Calculated properties

Within PBEsol+D3(BJ), orthorhombic CSe (Pnma, #62) is found to have a calculated direct gap E$_{g}$,dir of 2.851 eV.

rhombohedral PtCo$_{3}$Ni (R3m, #160) was studied in HSEsol (remark: doubtful: the cell isn't fully relaxed), where its volume equals 12 Å3/atom.

monoclinic Ba$_{2}$N$_{6}$IBr (Pm, #6) was studied in r2SCAN meta-GGA, where its calculated direct gap E$_{g}$,dir equals 3.812 eV.

monoclinic Sc$_{2}$TaC$_{2}$ (C2/c, #15) (-3% biaxial strain in the (001) plane) was studied in HISS+SOC, where its volume equals 14 Å3/atom.

Within HSE06 hybrid DFT, MgSiCl6 (R-3) is found to have a volume of 21 Å3/atom.

Cd8SeTe7 (Pmm2) was studied in DFT (PBEsol), where its hole effective mass (harmonic mean over directions) equals 0.136 m₀.

Within rSCAN, tetragonal LiHg$_{2}$InSe$_{2}$S$_{2}$ (P$\bar{4}$, #81) (-1% biaxial strain in the (001) plane) is found to have a hole effective mass (harmonic mean over directions) of 0.331 m₀.

tetragonal Zr$_{2}$N$_{2}$O (I4/mmm, #139) (+3% biaxial strain in the (100) plane, other dimensions held) was studied in SCAN+rVV10 (remark: doubtful), where its hole effective mass (harmonic mean over directions) equals 0.778 m₀.

Within r2SCAN meta-GGA, CPb3 (Pmmn) is found to have a crystal density of 9.077 g/cm3, an average nearest-neighbor distance of 2.283 Å, a cell parameter a of 3.627 Å, a lattice parameter b of 8.279 Å, a c of 7.721 Å and a C-site bond length averaged over the 4 nearest neighbours of 2.294 Å.

Within DFT (PBEsol), MgBeZn2Se4 (I-42m) is found to have a θ$_{D}$^el of 293.7 K.

Within GW (G₀W₀@PBE), monoclinic hafnium titanate (HfTiO$_{4}$) (Pm, #6) is found to have a calculated energy band gap of 3.7 eV. When HfTiO4 (orthorhombic, Pbcn) is measured, the optical gap is 3.42 eV (film, annealed, indirect allowed transition, XPS Hf:Ti 0.38:0.62, optical absorption).

Within r2SCAN meta-GGA, Zn2SbMn3O8 (R-3m) (remark: not the ground state) is found to have an elastic stiffness constant C$_{13}$ of 103.6 GPa, an elastic stiffness constant C$_{33}$ of 288.8 GPa, an elastic stiffness constant C$_{44}$ of 55.19 GPa, a largest local spin magnetic moment μ$_{spin}$ of 4.046 Bohr magnetons, a polycrystalline Poisson's ratio ν (Hill average) of 0.334 and a polycrystalline longitudinal elastic wave velocity v$_{l}$ of 6.501 km/s.

Within HSE06 hybrid DFT, tetragonal U$_{4}$Te$_{3}$O$_{4}$ (I4/mmm, #139) (+3% uniaxial strain along [001]) (remark: doubtful) is found to have a mean density of states in a window of roughly ±0.4 eV centred on E$_{F}$ of 0.476 states/eV per atom and a near-E$_{F}$ spin polarization of 97.30 %.

Within HSE06 hybrid DFT, In2Au4SbBi (Cccm) is found to have a calculated energy band gap of 0.0 eV.

triclinic C$_{6}$H$_{12}$N$_{2}$O$_{4}$ (P$\bar{1}$, #2) (at 2 GPa) was studied in HSE06+D3, where its calculated energy band gap equals 4.7 eV.

orthorhombic magnesium orthotitanate (Mg$_{2}$TiO$_{4}$) (Imma, #74) (at 8 GPa) was studied in HSE12, where its calculated energy band gap equals 5.7 eV.

triclinic AgAu$_{3}$Hg$_{4}$S$_{4}$ (P$\bar{1}$, #2) (-1.5% biaxial strain in the (100) plane) was studied in HSE06 hybrid DFT, where its cell parameter a equals 6.670 Å, its lattice parameter b equals 6.938 Å, its c equals 7.479 Å, its crystal density equals 8.787 g/cm3, its average nearest-neighbor distance equals 2.355 Å and its d$_{min}$(Hg–first shell) equals 2.431 Å.

Within r2SCAN meta-GGA, tetragonal SrAs$_{4}$O$_{6}$Br$_{2}$ (I4/mmm, #139) is found to have a mean density of states in a window of roughly ±0.4 eV centred on E$_{F}$ of 0.086 states/eV per atom.

orthorhombic Hf$_{4}$NbCrN$_{6}$ (Amm2, #38) was studied in rMS-RPBEl, where its mean density of states in a window of roughly ±0.4 eV centred on E$_{F}$ equals 0.321 states/eV per atom, its near-E$_{F}$ spin polarization equals 14.23 % and its largest local spin magnetic moment μ$_{spin}$ equals 2.985 Bohr magnetons.

WRh3 (P63/mmc) was studied in PET-MAD-S 1.6 (machine-learned potential), where its volume equals 14 Å3/atom. As measured, it has a volume of 14.00 Å³/atom (diffraction).

Within HSE06 hybrid DFT, orthorhombic Y$_{3}$Co$_{3}$Ge (Cmcm, #63) (remark: doubtful: it relaxed to a cell whose proportions differ from the given one's by over 8%) is found to have a mean density of states in a window of roughly ±0.4 eV centred on E$_{F}$ of 0.579 states/eV per atom.

Within DFT (PBEsol), BaPtHgGa2 (I-4m2) is found to have a volume of 23 Å3/atom.

monoclinic Zn$_{2}$MoO$_{4}$ (C2/c, #15) was studied in DFT (PBEsol), where its hole effective mass (harmonic mean over directions) equals 0.309 m₀.

tetragonal La$_{2}$Zn$_{5}$Al$_{3}$ (P$\bar{4}$m2, #115) (at 3 GPa) was studied in DFT (PBEsol), where its volume equals 19 Å3/atom.

monoclinic Co$_{2}$Rh$_{3}$Pt$_{2}$ (C2/m, #12) was studied in r2SCAN meta-GGA, where its total magnetic moment per atom equals 1.0 Bohr magnetons per atom.

Within rSCAN, SnGe3Te4 (Pmmm) is found to have a volume of 28 Å3/atom.

tetragonal BeCdSi$_{2}$As$_{4}$ (I$\bar{4}$, #82) was studied in DFT-LDA, where its hole effective mass (harmonic mean over directions) equals 0.181 m₀.

Within MACE-MPA-0 (machine-learned potential), TlSe-type InGaTe$_{2}$ (-2% biaxial strain in the (100) plane) is found to have a volume of 31 Å3/atom.

Rb2KCrI6 (P-3m1) was studied in DFT (PBEsol), where its ΔH$_{f}$ equals -1.2 eV/atom.

Within HSEsol, Mg3La3Pt2Pd (P-62m) (+1% biaxial strain in the (0001) plane) is found to have a mean density of states in a window of roughly ±0.2 eV centred on E$_{F}$ of 0.618 states/eV per atom.

Within PET-OMat-S (machine-learned potential), La2Ru3CoAl4 (P-4m2) (remark: without LO-TO splitting) is found to have a top zone-centre optical mode of 372 cm⁻¹.

Within r2SCAN meta-GGA, orthorhombic CaPtAl$_{2}$ (Cmcm, #63) (on the lattice of BaPtAl2) is found to have a calculated energy band gap of 0.0 eV.